Compound, Space group, Case, Functional, Result, lab value
Li4BaSb2, R-3m, -, hybrid DFT (HSE06), calculated least direct gap 1.70 eV, -
trigonal SrMg2Sb2, P-3m1, -, hybrid DFT (HSE06), calculated least direct gap 2.18 eV, -
tetragonal palladium(II) selenide, P42/mbc, -, hybrid DFT (HSE06), calculated least direct gap 0.99 eV, -
stibnite antimony sulfide, -, -, rev-vdW-DF2, calculated least direct gap 1.26 eV, "smallest direct gap 1.72 eV (single crystal, direct, optical absorption)"
orthorhombic Ba5P4, Cmce, -, hybrid DFT (HSE06), calculated least direct gap 1.79 eV, -
FeSbTe, P21/c, no spin, DFT (r2SCAN), calculated least direct gap 0.71 eV, -
orthorhombic AlSiCN, Pmc21, -, hybrid DFT (HSE06), calculated least direct gap 4.36 eV, -
Cu2CoSiO5, C2/m, -, r2SCAN+U, calculated least direct gap 0.61 eV, -
trigonal MgSc6Si2Se14, P3, -, hybrid DFT (HSE06), calculated least direct gap 2.15 eV, -
triclinic Na2Cu2Si4O11·2H2O, P-1, -, hybrid DFT (HSE06), calculated least direct gap 4.69 eV, -
B8 barium monoxide, -, -, hybrid DFT (HSE06), calculated least direct gap 3.84 eV, "BaO (NaCl type, Fm-3m): smallest direct gap 3.98 eV (single crystal, 2 K, direct gap at X point)"
orthorhombic MgAl2SiN4, Pmn21, -, DFT (r2SCAN), calculated least direct gap 5.05 eV, -
Bi2Al4O9, Pbam, -, hybrid DFT (HSE06), calculated least direct gap 4.10 eV; calculated band gap with spin-orbit coupling 3.92 eV, -
tetragonal CaGa2GeN4, I-42m, -, hybrid DFT (HSE06), calculated least direct gap 2.89 eV, -
CsBrF6, R-3, -, hybrid DFT (HSE06), calculated least direct gap 5.26 eV, -
orthorhombic lanthanum yttrium oxide, Pnma, -, hybrid DFT (HSE06), calculated least direct gap 6.36 eV; calculated band gap with spin-orbit coupling 6.34 eV; density 6.04 g/cm³; energy above competing phases 31 meV/atom, -
CaMgAsF, P4/nmm, -, hybrid DFT (HSE06), calculated least direct gap 2.02 eV, -
Al2CTe, I-42d, -, hybrid DFT (HSE06), calculated least direct gap 1.40 eV, -
spinel ZnGa2O4, Fd-3m, -, DFT (r2SCAN), calculated least direct gap 3.41 eV, -
orthorhombic ZrGeTe4, Cmc21, -, hybrid DFT (HSE06), calculated least direct gap 0.86 eV; calculated band gap with spin-orbit coupling 0.64 eV, band gap 0.5 eV (photoresponse onset)
SiPN3, Cc, -, hybrid DFT (HSE06), calculated least direct gap 5.89 eV, -
triclinic Ag3Hf2F14, P-1, -, hybrid DFT (HSE06), calculated least direct gap 2.88 eV; calculated band gap with spin-orbit coupling 2.85 eV, -
BaAl2O4, P6322, -, hybrid DFT (HSE06), calculated least direct gap 5.77 eV, "BaAl2O4 (P63): optical gap 6.5 eV (roughly, at 10 K, by ultraviolet excitation spectroscopy, on a powder)"
Y4Zr3O12, P-1, -, hybrid DFT (HSE06), calculated least direct gap 5.96 eV, -